Computed values

1. Bi2STeCl2 [P3m1], +1% uniaxial strain along [0001]: HSE06+D3 (remark: without LO-TO splitting) ω_max(Γ) 253 cm-1
2. LiMgAlO3 [Imm2]: LDA cell volume per atom 8.1 Å3/atom
3. MgCd2Se3 [Cmc21], +1% (001) biaxial strain: MGGAC computed smallest direct gap 2.532 eV
4. InAl3P2As2 [R3m], -1% (0001) biaxial strain: r2SCAN0 cell volume per atom 22.3 Å3/atom
5. CdHOF [Pmn21]: PBEsol average high-frequency dielectric constant 3.209, long-wavelength refractive index n_∞ averaged over polarisation directions 1.791
6. CrFe4Pd [F-43m]: PET-OMat-S (machine-learned potential) (remark: without LO-TO splitting) ω_max(Γ) 374 cm-1
7. Sc3Co6AlIn2 [C2/m]: HSE06 cell volume per atom 14.0 Å3/atom
8. Zn2SnGeP4 [I-4]: optB88-vdW computed band gap 1.13 eV
9. ScAu4 [I4/m]: PBEsol lowest ω_opt(Γ) (< 0 if imaginary) 78.04 cm-1
10. tellurium [P3121], pressurized to 0.5 GPa: HSE06 cell volume per atom 34.7 Å3/atom; vs observed: Te (P3121) at ambient pressure: volume 33.94 Å³/atom (diffraction)
11. Pt2CdGa [P4/mmm]: WC formation energy from the elements -0.50 eV per atom
12. LaIrH6 [R-3m]: PBEsol (remark: without LO-TO splitting) ω_max(Γ) 2081 cm-1
13. MnBeZn2O4 [I-42m], under uniaxial strain of -1.6% in the [110] direction: PBEsol cell volume per atom 10.4 Å3/atom
14. InGa3AsSb3 [Cm], pressurized to 6 GPa: PBEsol electronic density of states near the Fermi level (within about 0.2 eV) 0.355 states/eV per atom
15. Li4SrAs2 [R-3m]: PBEsol hole effective mass m_h* harmonically averaged over directions 0.340 m₀, modulus of rigidity (Hill average) 33.92 GPa, E_VRH 79.06 GPa, stiffness matrix element C11 96.94 GPa, stiffness matrix element C12 16.57 GPa
16. Pt5Zn [P4/mmm]: MS1 formation energy from the elements -0.18 eV per atom
17. MgCdInBi [Pmmm], -2.4% uniaxial strain along [001]: LDA electronic density of states near the Fermi level (within about 0.2 eV) 0.415 states/eV per atom, mean carrier speed at the Fermi energy 9.374 10⁵ m/s, E(ε) − E(0) 1.862 meV atom⁻¹, uniaxial stress (tension positive) -0.892 GPa
18. Sr2AgO2Cl [R-3m]: WC (remark: doubtful) hole effective mass m_h* harmonically averaged over directions 5.259 m₀
19. In4GaAs4Sb [I-4m2], +0.75% biaxial strain in the (001) plane: HSE06 computed band gap 0.20 eV
20. Hg2PI2 [P-1]: PET-OMat-S+D3(BJ) (machine-learned potential) cell volume per atom 32.2 Å3/atom
21. KSrHf2O6 [P4/mmm]: PBEsol formation energy from the elements -2.96 eV per atom
22. ordered Hf0.5Zr0.5B2 [P6/mmm]: HSE06 (remark: doubtful: it includes the strain energy of another functional's geometry) formation energy from the elements -1.12 eV per atom
23. MgCd2ZnTe4 [Pmm2]: HSE06 formation energy from the elements -0.71 eV per atom
24. MgZnSi2N4 [I-4]: HSE12s computed smallest direct gap 5.036 eV